Formula & Symmetry & Case & Theory & Remark & Result & experimental value \\
\hline
Y$_{3}$GaN$_{4}$ & P$\bar{4}$3m & - & r2SCAN & - & cell volume per atom 16 Å^3/atom & - \\
Zr7C3N4 & C2/m & -1.6% biaxial strain in the (001) plane & PBEsol & - & DOS near E$_{F}$ (about ±0.4 eV) 0.264 states/eV per atom & - \\
3C-silicon carbide & - & - & TPSS & - & calculated band gap 1.5 eV & band gap = 2.2 eV (3C, 298 K) \\
Pd$_{3}$Ru$_{4}$ & R3 & under 10 GPa pressure & LDA & - & DOS near E$_{F}$ (about ±0.2 eV) 1.223 states/eV per atom & - \\
YLaCl6 & P-6 & +2% biaxial strain in the (0001) plane & HSE03 & - & calculated smallest valence-to-conduction band gap at the same k-point 5.158 eV & - \\
BiLiGe$_{2}$O$_{6}$ & P4/mmm & under 9 GPa pressure & PBE & - & cell volume per atom 10 Å^3/atom & - \\
GaIn$_{2}$S$_{3}$ & Immm & +1.5% (001) biaxial strain & PBE & - & lattice parameter a 3.951 angstrom; lattice constant b 5.806 angstrom; lattice constant c 11.66 angstrom; ρ 4.913 g/cm³; mean nearest-neighbour distance 2.742 angstrom; shortest S nearest-neighbour distance 2.712 angstrom & - \\
GaS (gallium(II) sulfide) & P$\bar{6}$m2 & - & PBE+D3(BJ) & - & cell volume per atom 21 Å^3/atom & GaS (P63/mmc): volume = 21.57 Å³/atom (diffraction) \\
cubic perovskite cesium magnesium fluoride & - & - & PBEsol & - & average electron effective mass 0.43 m₀ & - \\
ordered PdGe$_{0.5}$Si$_{0.5}$ & Pmc2$_{1}$ & - & MACE-MPA-0 (machine-learned potential) & - & cell volume per atom 16 Å^3/atom & - \\
ordered W$_{0.4}$Mo$_{0.6}$ & R$\bar{3}$m & under 2.5 GPa pressure & PBEsol & - & DOS near E$_{F}$ (about ±0.2 eV) 0.774 states/eV per atom & - \\
Cd$_{3}$SSe$_{2}$ & Immm & - & PBE & - & ρ 6.443 g/cm³; mean nearest-neighbour distance 2.794 angstrom; lattice parameter a 3.992 angstrom; lattice constant b 5.665 angstrom; lattice constant c 12.02 angstrom; average nearest-neighbor distance at the 6-coordinate Cd site 2.830 angstrom & - \\
ordered Sn$_{0.5}$Ge$_{0.5}$ & P6$_{3}$mc & - & PBEsol & - & heat of formation 0.0 eV per atom & - \\
Ta3NbC4 & Cmmm & -3% uniaxial strain along [010], other dimensions held & PBEsol & - & DOS near E$_{F}$ (about ±0.2 eV) 0.327 states/eV per atom & - \\
ZrNbCN & P4/mmm & under 12 GPa pressure & PBEsol & - & total density of states (TDOS) at E$_{F}$ 0.334 states/eV per atom; mean Fermi velocity ⟨v$_{F}$⟩ 8.202 10⁵ m/s & - \\
ordered W$_{0.5}$Mo$_{0.5}$Se$_{2}$ & - & two-dimensional structure, uniaxially strained in-plane by +0.75%, normal to a shortest lattice vector & PBEsol & - & calculated smallest valence-to-conduction band gap at the same k-point 1.443 eV & - \\
Ge$_{2}$SbGaTe$_{5}$ & P3m1 & +2.4% (0001) biaxial strain & LDA & - & calculated band gap 0.0 eV & - \\
wurtzite H$_{4}$NF & - & +1% (0001) biaxial strain, out-of-plane dimension fixed & LDA & doubtful & hole conductivity effective mass (directional harmonic mean) 5.715 m₀ & - \\
Bi2CoNiO6 & C2/c & - & PBE+U & - & magnetization M 0.3 μB/atom & - \\
Ni$_{3}$Co & R$\bar{3}$m & +3% (0001) biaxial strain, out-of-plane dimension fixed & PBEsol & - & calculated band gap 0.0 eV & - \\
Zr$_{2}$CN & R$\bar{3}$m & - & rev-vdW-DF2 & - & calculated band gap 0.0 eV & - \\
Ruddlesden-Popper Sr2HfO4 & I4/mmm & +1.6% biaxial strain in the (100) plane & HSE06@PBE & - & calculated smallest valence-to-conduction band gap at the same k-point 5.410 eV & - \\
Y$_{2}$PCl$_{3}$ & P4/mmm & - & PBEsol & without LO-TO splitting & highest-frequency Γ mode without LO–TO splitting 260 cm^-1 & - \\
Zn$_{3}$Pb$_{2}$S$_{4}$Se & Imm2 & - & PBEsol & doubtful: the gap is so narrow that the bands may be inverted & hole conductivity effective mass (directional harmonic mean) 0.451 m₀ & - \\
ordered Sn$_{0.125}$Si$_{0.875}$ & P$\bar{4}$3m & -0.5% (001) biaxial strain & GFN1-xTB (tight binding) & - & minimum optical phonon frequency ω$_{min}$ at the Γ point (imaginary modes negative) 67.63 cm^-1 & - \\
GaAuS$_{2}$ & P$\bar{6}$m2 & - & LDA & - & DOS near E$_{F}$ (about ±0.2 eV) 0.303 states/eV per atom & - \\
AlAgCaLi & F$\bar{4}$3m & under 7.5 GPa pressure & PET-OMAD-S (machine-learned potential) & - & cell volume per atom 17 Å^3/atom & - \\
ordered W$_{0.5}$Mo$_{0.5}$N & Pmm2 & - & PBE & - & cell volume per atom 10 Å^3/atom & - \\
FeCo4Ni & P3m1 & -0.5% biaxial strain in the (0001) plane & PBEsol & - & perpendicular strain ε$_{⊥}$ along the (0001) normal 0.294 % & - \\
CoGa2O4 & Fd-3m & -1% uniaxial strain along [110] & PBE & - & calculated smallest valence-to-conduction band gap at the same k-point 0.989 eV & - \\
ScGaN2 & R-3m & - & PBEsol & - & minimum optical phonon frequency ω$_{min}$ at the Γ point (imaginary modes negative) 136.6 cm^-1; ⟨ε$_{∞}$⟩ 8.978 & - \\
Zn$_{2}$SnO$_{4}$ (zinc orthostannate) & Pbam & +1% (001) biaxial strain & rigid-ion Morse (force field) & - & cell volume per atom 12 Å^3/atom & - \\